First-principles data

monoclinic AgInMgTe3 (Cm) was studied in r2SCAN+rVV10, where its density equals 5.21 g/cm³, its energy above competing phases equals 18 meV/atom and its cohesive energy equals 3.07 eV/atom.
Within HSE06, M'-gadolinium tantalate is found to have a calculated least direct gap of 6.09 eV, a density of 8.79 g/cm³ and an energy above competing phases of -59 meV/atom.
Within r2SCAN+rVV10, the (102) surface of MgCdZn2S4 (I-42m) is found to have a surface energy of 0.66 J/m2.
RbGeH (P21/m) was studied in r2SCAN, where its volume equals 25.5 Å³/atom.
Co2V2O7 (P21/c) was studied in r2SCAN, where its density equals 4.37 g/cm³, its energy above competing phases equals -8 meV/atom and its cohesive energy equals 5.60 eV/atom.
Experiment gives V2WO6 (P42/mnm) a volume of 10.54 Å³/atom (diffraction). Within r2SCAN, V2WO6 (P42/mnm) is found to have a volume of 10.5 Å³/atom.
Experimentally, BiTe3Y (Bi2Te2S type, R-3m) has a density of 6.78 g/cm³ (directly measured density). rhombohedral BiTe3Y (R3m) was studied in HSE06+D3, where its calculated least direct gap equals 1.25 eV, its density equals 7.06 g/cm³ and its energy above competing phases equals 41 meV/atom.
Within r2SCAN+U+rVV10, CaVSi2O6 (C2/c) is found to have a largest atomic moment of 2.21 μB, a magnetisation of 0.00 T and a lead of parallel spins over the best other order of -78 meV per magnetic atom.